How well do first-principles methods describe C6H6ClNO2 (P21/m)?

Volume: calculated: r2SCAN+rVV10 10.46 Å³/atom | measured: 11.04 Å³/atom (293 K, diffraction)